stannite-type Cu2CdSnTe4
functional: r2SCAN
lattice constant a: 6.254 Å
lattice constant c: 12.38 Å
density: 5.959 g/cm³
mean distance to the nearest neighbour: 2.645 Å
shortest distance from Te to its first shell of neighbours: 2.585 Å
longest distance from Te to its first shell of neighbours: 2.841 Å
experimental value: a = 6.2 Å, density = 6.127 g/cm³ (stannite, 300 K, X-ray)

Sr2CPNIBr (Pm)
functional: PBEsol
theoretical smallest direct gap: 2.890 eV

AgGa2S3Cl (Cm)
functional: LDA
electron effective mass: 0.22 electron masses

CrRh2Se4 (C2/m), spins 120° spiral
functional: PBEsol
mean distance to the nearest neighbour: 2.469 Å

C2H6Zn (P21/c), at 1 GPa
functional: r2SCAN+D3(BJ)
volume: 8.5 Å³ per atom
experimental value: C2H6Zn (P21/c) at ambient pressure: volume = 10.61 Å³/atom (150 K, diffraction)

ordered KAlSe1.5S0.5 (Pm)
functional: TPSSh
theoretical band gap: 3.79 eV

Sc2RuCu (Fm-3m)
functional: HISS
density of states within about 0.2 eV of the Fermi level: 0.478 states/eV per atom
mean Fermi velocity: 6.525 10⁵ m/s
shear modulus (Hill average): 52.46 GPa
Young's modulus (Hill average): 138.1 GPa
elastic constant C11: 187.9 GPa
elastic constant C12: 94.33 GPa

NiAs-type AuSn, +2% biaxial strain in the (0001) plane
functional: AM05
volume: 23.5 Å³ per atom
experimental value: unstrained AuSn (P63/mmc): volume = 22.35 Å³/atom (diffraction)